Simulation summary

Y2Cu2In [P4/mbm] | r2SCAN, for the best-conducting or the mean polarisation (remark: above a zero of ε1 at 2.13 eV that is too damped to count) | first plasmon energy Ep (best-conducting or mean polarisation) 13.08 eV
Hf2SnB2 [P63/mmc] | r2SCAN | net magnetic moment μ 0.00 μB/atom
VGeSb [P4/nmm, #129] | r2SCAN | r.m.s. velocity on the Fermi surface 2.78 10⁵ m/s | plasma frequency anisotropy ωp,max/ωp,min 1.17
CsRbMoO₄ [P3̄m1, #164] | r2SCAN | calculated density 4.11 g/cm³ | energy relative to competing phases 13 meV/atom | atomisation energy per atom 4.90 eV/atom
Zn2BeSi2O7 [P-421m] | r2SCAN | average volume per atom 10.5 Å³ per atom
HgWO₄ [C2/c, #15] | r2SCAN, of the electrons alone | birefringence 0.272 | index of refraction 2.182
LiMgHg [P6₃/mmc, #194] | r2SCAN, from the optical spectrum | intraband plasma energy ħω_p 7.14 eV
Zn4Ge3Mo3O16 [Pmc21] | HSE06 | calculated minimum direct band gap 3.10 eV
NaSc(SeO₃)₂ [Pnma, #62] | HSE06 | calculated minimum direct band gap 5.45 eV; vs experiment: optical gap = 5.5 eV (298 K, UV-vis diffuse reflectance)
La₂NBr₃ [Ibam, #72] | DD-r2SCANH with spin-orbit coupling | Eg^dir − Eg (DD-r2SCANH) 0.08 eV
SrYPt₂Sb₂ [P3̄m1, #164] | PBEsol | calculated density 9.29 g/cm³ | D(EF) 0.52 per eV per atom
CsCuCd₂Te₃ [Ama2, #40] | r2SCAN+rVV10 | formation energy per atom -0.58 eV/atom